Q: What does EAM (force field) give for Co₂AlFe [P4/mmm]?
A: The energy of mixing from CoFe and CoAl in the Pm-3m structure is -84.72 meV/atom.

Q: What does PBEsol give for Si substituting for Sb in CaZn2Sb2 [P-3m1] (1 in 12)?
A: The substitution energy is 0.6 eV.

Task: estimate the PBEsol result for CuAu-type LiBi.
Answer: volume 23 Å³/atom

Q: What does PBEsol give for ordered PdSeTe₀.₅S₀.₅ [P2₁]?
A: The formation energy is -0.3 eV/atom.

Q: What does r2SCAN+rVV10 give for a neutral Te vacancy (site 2 of 2) in W2SSeTe2 [P3m1] (24-atom cell)?
A: The mean outward shift of the defect site's first shell of neighbours is -0.168 Å and the largest shift of a host atom is 0.216 Å.

Task: estimate the PBEsol result for the (110) VRuSi surface [F-43m] (slab thickness = 8.0 Å).
Answer: mean distance to the nearest neighbour 2.380 Å, distance between the film's outermost nuclei 5.992 Å and shortest distance between two atoms 2.329 Å

Q: What does PBE give for the (111) L12 AgPt₃ surface (slab thickness = 9.1 Å)?
A: The work function is 5.3 eV.

Task: estimate the PBE result for ordered Cd₀.₅Hg₀.₅S₀.₅Te₀.₅ [P3m1].
Answer: lattice constant a 4.461 Å and lattice constant c 7.297 Å

Q: What does MACE-MPA-0 (machine-learned potential) give for PtNiGeSi [Pmc2₁]?
A: The volume is 14 Å³/atom.

Q: What does PBEsol give for NaLi3TiSe4 [P-43m]?
A: The volume is 25 Å³/atom.

Task: estimate the HSE06@PBE result for ordered Mg₀.₁₂₅Cd₀.₃₇₅Zn₀.₅O [P3m1].
Answer: calculated widest gap near the Fermi level 1.950 eV and calculated gap between filled and empty levels 1.950 eV

Task: estimate the mBJ result for a substitutional Sb dopant in S (sulfur) [P3₂21] (1 out of 27).
Answer: net spin moment of the cell 1 μB and largest spin moment on one atom 0.385 μB

Q: What does r2SCAN give for the (11-20) PtNi₂CuAl₆ surface [P3m1] (slab thickness = 8.2 Å)?
A: The surface energy is 1.6 J/m2.

Q: What does vdW-DF-cx give for a Ti-on-Sc substitution in ScBiFe₂O₆ [R3] (1 out of 4) (remark: not the ground state)?
A: The density of states within about 0.4 eV of the Fermi level is 0.322 states/eV per atom, the spin polarisation near the Fermi level is -43.36 %, the net spin moment of the cell is 38.99 μB and the largest spin moment on one atom is 3.977 μB.

Task: estimate the LDA result for galena (lead sulfide) [Fm-3m].
Answer: volume 24 Å³/atom
When it is measured, the volume is 26.06 Å³/atom (250 K, diffraction).

Task: estimate the PBE+D3(BJ) result for a sheet of BiAsSeTe₂ [R3m] (2 layers thick) (remark: doubtful).
Answer: ionization potential 4.8 eV

Task: estimate the PBEsol result for the (010) ordered Cs₀.₅Rb₀.₅CuO₂ surface [Amm2] (slab thickness = 12.7 Å).
Answer: electron affinity 3.3 eV

Task: estimate the PET-MAD-S 1.6 (machine-learned potential) result for the (10-10) LaPtIn surface [P-62m] (slab thickness = 6.7 Å).
Answer: surface energy 1.2 J/m2

Q: What does PBEsol give for neutral Co on the Pt site in FeCo₂Pt [Pmmm] (32-atom supercell)?
A: The density of states within about 0.4 eV of the Fermi level is 1.132 states/eV per atom, the spin polarisation near the Fermi level is -48.16 %, the net spin moment of the cell is 52.16 μB and the largest spin moment on one atom is 2.715 μB.

Q: What does HSE06@PBE give for the (010) HgP₄ surface [P2₁/c] (slab thickness = 7.8 Å)?
A: The calculated band gap is 1.0 eV.

Q: What does PBE give for MgScGe₂ [Amm2]?
A: The density of states within about 0.4 eV of the Fermi level is 0.459 states/eV per atom.

Task: estimate the PBEsol result for Ga4AlAs5 [I-4].
Answer: calculated smallest direct gap 0.695 eV
In the lab, Al0.2Ga0.8As (alloy, F-43m) shows a band gap of 1.76 eV (film, low temperature, -400 mV bias, photocurrent onset).

Task: estimate the PBEsol result for MnP-type nickel germanide.
Answer: density of states within about 0.2 eV of the Fermi level 0.326 states/eV per atom

Task: estimate the PET-OMat-S (machine-learned potential) result for Hf₃CN₂ [P-3m1] (remark: without LO-TO splitting).
Answer: highest zone-center phonon 605 cm-1